Within HSE06, GaCdAsSe in R3m is found to have a mean electron mass of 0.06 m_e. Within r2SCAN, In₂BiCsBr₆ in R3 is found to have a mean electron mass of 1.02 m_e. Within HSE06, Mg₂OS in Pmmn (+1.6% biaxial strain parallel to (001), zero out-of-plane strain) is found to have a calculated band gap of 4.19 eV. AlYSi in P-62m was studied in HSE06, where its density of states within about 0.2 eV of the Fermi level equals 0.249 states/eV per atom. SnZnO₃ in Amm2 was studied in PBE0+SOC, where its bulk modulus equals 88 GPa. Zn3CdAt8 in P-3m1 was studied in PET-MAD-S 1.6+D3(BJ) (machine-learned potential), where its shear modulus (Hill average) equals 10.25 GPa, its Young's modulus (Hill average) equals 26.74 GPa, its elastic constant C11 equals 46.11 GPa, its elastic constant C12 equals 22.12 GPa, its elastic constant C13 equals 10.92 GPa and its elastic constant C33 equals 31.94 GPa. Within PET-OMAD-S (machine-learned potential), bcc Au is found to have a volume of 17.0 Å³/atom. Experimentally, Au (Fm-3m) has a volume of 16.88 Å³/atom (293 K, diffraction). Ga3Al2N4P in R3m was studied in LDA (remark: doubtful: it includes the strain energy of another functional's geometry), where its energy of formation equals -0.89 eV/atom. RbLiZnO2 in C2/m was studied in PBEsol, where its static permittivity equals 10.6. Within HSE06+D3(BJ), ScSb₃Se₆ in R3m is found to have a calculated smallest direct gap of 0.732 eV. NiCoLa₂O₆ in R-3 ([11-20], [1-100] shear strain component = +1.2%) was studied in HISS, where its net moment equals 0.30 μB/atom. Within r2SCAN, B2NSb in R3m is found to have a volume of 12.2 Å³/atom. ordered Cd₀.₆Hg₀.₄S₀.₈Se₀.₂ in R3m was studied in MACE-MPA-0 (machine-learned potential), where its elastic constant C44 equals 12.08 GPa, its Poisson's ratio (Hill average) equals 0.362, its longitudinal speed of sound in a polycrystal equals 3.392 km/s, its transverse speed of sound in a polycrystal equals 1.577 km/s and its elastic Debye temperature equals 175.3 K. stannite Cu2CdSnSe4 in I-42m (-3.6% biaxial strain in the (100) plane, other dimensions held) was studied in HSE06, where its calculated band gap equals 0.79 eV. In the lab, unstrained Cu2CdSnSe4 (tetragonal, I-42m) shows a band gap of 0.89 eV. Within B1WC, CsRbOsO2F4 in Cm (+3% biaxial strain in the (001) plane, other dimensions held) is found to have a calculated smallest direct gap of 2.958 eV. Within r2SCAN, Bi₂HgInP₂ in Pm is found to have a lowest optical phonon at the zone centre (negative if imaginary) of 48.46 cm⁻¹.